Simulation summary

At the HSE06@PBE level, SiSe2 in C2 (-2% biaxial strain in the (001) plane) shows a calculated band-gap energy of 2.3 eV. Experimentally, unstrained SiSe2 (phase not stated) has a band gap of 2.4 eV.

According to LDA, Cu6TeSe5 in P3m1 (+2% biaxial strain parallel to (0001)) has a calculated band-gap energy of 0.0 eV.

At the r²SCAN+rVV10 level, tetragonal HfSrO3 in I4/mcm shows a calculated band-gap energy of 4.6 eV. As measured, HfSrO3 (cubic perovskite, Pm-3m) has a band gap of 6.1 eV.

At the GGA-PBE level, AlAg in Pmmn (+2.4% biaxial strain parallel to (010)) shows a calculated band-gap energy of 0.0 eV.

At the HSE06@PBE level, cubic AlLaO3 shows a calculated band-gap energy of 5.2 eV. Measurements on AlLaO3 (R-3c) find a band gap of 5.6 eV (single crystal, optical measurement).

At the LDA level, Cu2Ni in Immm shows a calculated band-gap energy of 0.0 eV.

At the TPSS level, Y2GeSiO7 in Pm (-2% biaxial strain parallel to (001)) shows a calculated band-gap energy of 4.4 eV.

At the LAK level, V2W2Se3Te5 in P3m1 (ferromagnetic) shows a calculated band-gap energy of 0.0 eV.

At the GGA-PBE level, ZnHgMg2O4 in P4mm (shear strain of +3.6% between the [110] and [001] directions) shows a calculated band-gap energy of 0.0 eV.

At the GGA-PBE level, ilmenite TiCdO3 (+2% biaxial strain parallel to (0001)) shows a calculated band-gap energy of 3.0 eV. In the lab, TiCdO3 (R-3) shows a band gap of 4.0 eV (film, 151.04 nm, UV-Vis transmission).

At the HSEsol level, HfAl2MgO6 in P4/mmm shows a calculated band-gap energy of 3.7 eV.

According to rev-vdW-DF2, NbAlO4 in I4_1/a (under 5 GPa) has a calculated band-gap energy of 2.9 eV.

According to GGA-PBE, MoNb2HfN4 in P2/m (+3% biaxial strain parallel to (001)) has a calculated band-gap energy of 0.0 eV.

According to GGA-PBE, MgCNi3 in Pm-3m (at 3 GPa) has a calculated band-gap energy of 0.0 eV. Experimentally, MgCNi3 (Pm-3m) at ambient pressure has a band gap of 0 eV (a metal, no gap).

At the LAK level, HfGeO4 in R-3m shows a calculated band-gap energy of 2.2 eV.

According to RPBE, FeRuTi2 in P4/mmm has a calculated band-gap energy of 0.0 eV.

According to B3PW91, Al4Te2SeS in P3m1 (+1.5% biaxial strain parallel to (0001)) has a calculated band-gap energy of 1.9 eV.

At the AM05 level, YAu2 in I4/mmm (on the lattice of ScAu2) shows a calculated band-gap energy of 0.0 eV.

According to revPBE, GePbC2 in R3m has a calculated band-gap energy of 0.0 eV.

According to GGA-PBEsol, an atomically thin sheet of Sn3HfS8 (in-plane εxx = εyy = +1%) has a calculated band-gap energy of 0.9 eV.

According to GGA-PBE, TiNb2TaC4 in P2/m (+4.5% uniaxial strain along [100], other dimensions held) has a calculated band-gap energy of 0.0 eV.

At the GGA-PBE level, WO3 in Pm-3m (+0.5% biaxial strain parallel to (001)) shows a calculated band-gap energy of 0.6 eV. When unstrained WO3 (P21/c) is measured, the band gap is 2.7 eV.

According to r²SCAN, Si2GeO6 in C2 (+3% biaxial strain parallel to (001)) has a calculated band-gap energy of 5.1 eV.

According to PBE0, BaCuTeF in P4/nmm has a calculated band-gap energy of 2.6 eV. Experimentally, it has a band gap of 2.3 eV (298 K, bulk sample).

According to GGA-PBE, InCrO3 in Pna21 has a calculated band-gap energy of 0.5 eV.

According to LDA, MoTiS4 in P-6m2 (constrained to the WMoS4 lattice) has a calculated band-gap energy of 0.0 eV.

At the GGA-PBE level, TbN in Fm-3m (uniaxial strain ∥ [111]: +1.6%, transverse dimensions constant) shows a calculated band-gap energy of 0.0 eV.

At the HSE06@PBE level, ordered Al0.5Ga1.5O3 in R3 (+0.8% biaxial strain parallel to (10-10)) shows a calculated band-gap energy of 4.9 eV. As measured, Al0.5Ga1.5O3 (alloy, monoclinic beta, C2/m) has a band gap of 5.15 eV (film, XPS energy loss onset).

According to HSE06@PBE, PbCdS2 in R3m (constrained to the CdHgS2 lattice) has a calculated band-gap energy of 1.3 eV.

At the HSE06@PBE level, ordered Zr0.75Hf0.25O2 in P-4m2 (+1.5% biaxial strain parallel to (001)) shows a calculated band-gap energy of 5.9 eV.

According to GGA-PBEsol, GaIn2Te2Se in Immm (under 1 GPa) has a calculated band-gap energy of 0.0 eV.

According to GW (G0W0 from PBE), MoTeSe in R3m (+1% biaxial strain in the (0001) plane) has a calculated band-gap energy of 0.8 eV.